Computed values

r²SCAN gives Ho₂CuGe₄O₁₂ (P1̄) (remark: without LO-TO splitting) a highest-frequency Γ mode without LO–TO splitting of 888 1/cm.
r²SCAN+rVV10 gives Sr2GeSe2S2 (Ama2) (remark: without LO-TO splitting) a highest-frequency Γ mode without LO–TO splitting of 373 1/cm.
r²SCAN+rVV10 predicts that TeF₄ (P2₁2₁2₁) (remark: without LO-TO splitting) has a highest-frequency Γ mode without LO–TO splitting of 672 1/cm.
r²SCAN predicts that B20 RuSi (remark: without LO-TO splitting) has a highest-frequency Γ mode without LO–TO splitting of 446 1/cm.
r²SCAN+rVV10 predicts that CsSn₂Br₅ (I4/mcm) (remark: has imaginary modes; without LO-TO splitting) has a highest-frequency Γ mode without LO–TO splitting of 181 1/cm.
r²SCAN+U+rVV10 gives brucite-type Mn(OH)₂ (remark: without LO-TO splitting) a highest-frequency Γ mode without LO–TO splitting of 3759 1/cm. Experiment gives it a highest zone-centre phonon of 3625 cm⁻¹ (powder, 295 K, infrared absorption).
r²SCAN+rVV10 gives Bi₂AlSe₂BrCl₄ (P1̄) (remark: without LO-TO splitting) a highest-frequency Γ mode without LO–TO splitting of 512 1/cm.
r²SCAN+rVV10 predicts that Cu₂AuF₈ (P1̄) (remark: without LO-TO splitting) has a highest-frequency Γ mode without LO–TO splitting of 551 1/cm.
r²SCAN+U predicts that double perovskite Mn₂FeSbO₆ (remark: without LO-TO splitting) has a highest-frequency Γ mode without LO–TO splitting of 709 1/cm.
r²SCAN predicts that KSmP4O12 (C2/c) (remark: without LO-TO splitting) has a highest-frequency Γ mode without LO–TO splitting of 1353 1/cm.
r²SCAN gives CaAlTaO₅ (C2/c) (remark: without LO-TO splitting) a highest-frequency Γ mode without LO–TO splitting of 945 1/cm.
r²SCAN predicts that AgBi₂S₃Cl (P2₁/m) (remark: without LO-TO splitting) has a highest-frequency Γ mode without LO–TO splitting of 302 1/cm.
r²SCAN+rVV10 gives Cs3Y2I9 (P63/mmc) (remark: has imaginary modes; without LO-TO splitting) a highest-frequency Γ mode without LO–TO splitting of 201 1/cm.
PBEsol+U gives LaMoO4 (C2/c) (remark: without LO-TO splitting) a highest-frequency Γ mode without LO–TO splitting of 770 1/cm.
r²SCAN+rVV10 predicts that NH4Ga(NH3)F4 (C2/m) (remark: has imaginary modes; without LO-TO splitting) has a highest-frequency Γ mode without LO–TO splitting of 3576 1/cm.
r²SCAN predicts that Li4Be3(AsO4)3Cl (P-43n) (remark: without LO-TO splitting) has a highest-frequency Γ mode without LO–TO splitting of 937 1/cm.
r²SCAN+U gives MgMnGeO₄ (Pnma) (remark: without LO-TO splitting) a highest-frequency Γ mode without LO–TO splitting of 787 1/cm.
r²SCAN gives HfO₂ (Pbca) (remark: without LO-TO splitting) a highest-frequency Γ mode without LO–TO splitting of 792 1/cm. Experiment gives HfO2 (monoclinic, P21/c) a highest zone-centre phonon of 774 cm⁻¹ (highest Raman-active mode, Raman spectroscopy).
r²SCAN predicts that Ga₂SiSe (I4̄2d) (remark: without LO-TO splitting) has a highest-frequency Γ mode without LO–TO splitting of 411 1/cm.
r²SCAN gives Zr₂RuPtSb₂ (I4̄2d) (remark: without LO-TO splitting) a highest-frequency Γ mode without LO–TO splitting of 231 1/cm.
r²SCAN gives MgS (R3m) (remark: without LO-TO splitting) a highest-frequency Γ mode without LO–TO splitting of 409 1/cm. As measured, MgS (Fm-3m) has a highest zone-centre phonon of 240 cm⁻¹ (infrared spectroscopy).
r²SCAN gives Ca₂Te₂O₇ (Cm) (remark: without LO-TO splitting) a highest-frequency Γ mode without LO–TO splitting of 775 1/cm.
r²SCAN predicts that cubic perovskite BaNbO₃ (remark: without LO-TO splitting) has a highest-frequency Γ mode without LO–TO splitting of 523 1/cm.
r²SCAN+U gives Ba₂NiTeO₆ (R3̄m) (remark: has imaginary modes; without LO-TO splitting) a highest-frequency Γ mode without LO–TO splitting of 741 1/cm. In experiments on Ba2NiTeO6 (R-3m), the highest zone-centre phonon is 750.7 cm⁻¹ (powder, Raman at ambient conditions).